First-principles data

PtAg2In in I-4m2, No. 119 by PBEsol (remark: doubtful: it relaxed to a cell whose proportions differ from the given one's by over 8%; without LO-TO splitting) -> highest optical phonon frequency at Γ 173 cm⁻¹
delafossite PdCoO2 in R-3m, No. 166, pressurized to 7.5 GPa by TM -> mean density of states in a window of roughly ±0.2 eV centred on E_F 0.123 states/eV per atom
Li2IrIn in F-43m, No. 216 by HSE12 -> volume 15.3 Å³/atom [experimental value: Li2IrIn (Fm-3m): volume = 17.01 Å³/atom (diffraction)]
Co2SbAsS2 in P21, No. 4, uniaxially strained by +1% along [001] by HSE06 -> lattice parameter along the a axis 5.680 Å, length of lattice vector b 5.681 Å, lattice parameter c 5.753 Å, mass per unit volume 6.775 g/cc, mean distance to the closest neighbouring atom 2.312 Å, shortest Sb–neighbor distance in the first coordination shell 2.437 Å
Ba2ZnAgN in P4/mmm, No. 123 by r2SCAN -> volume 26.0 Å³/atom
In2Ga2NAs3 in Cm by LAK -> calculated electronic band gap 0.00 eV
Ba2AlTaO6 in P4/mmm, No. 123 by SCAN+rVV10 -> formation energy -3.36 eV per atom
Al2Ga2GeO8 in C2/m, No. 12 by r2SCAN -> m_e* 0.34 mₑ
Ag2CdGeSe2S2 in C2, No. 5 by HSE06 (remark: doubtful: it includes the strain energy of another functional's geometry) -> mixing energy relative to Ag2CdGeS4 and Ag2CdGeSe4 in the I-42m structure 2.345 meV/atom
Se2S in C2, No. 5 by optPBE-vdW (remark: doubtful: it relaxed to a cell whose proportions differ from the given one's by over 8%) -> volume 27.4 Å³/atom
Ge2Si in I-4m2, No. 119 by GFN1-xTB (tight binding) -> volume 23.5 Å³/atom
AgNCO in Cmcm, No. 63, -1% equibiaxial strain in (100) by Hartree-Fock -> calculated electronic band gap 11.23 eV [experimental value: unstrained AgNCO (Cmcm): optical gap = 4.0 eV (optical)]